Benchmark for C6H5K2NaO7 (P-1)

Volume. Calculations give 10.76 Å³/atom with r²SCAN+rVV10. Experiment gives 11.25 Å³/atom (300 K, diffraction) and 11.25 Å³/atom (300 K, diffraction).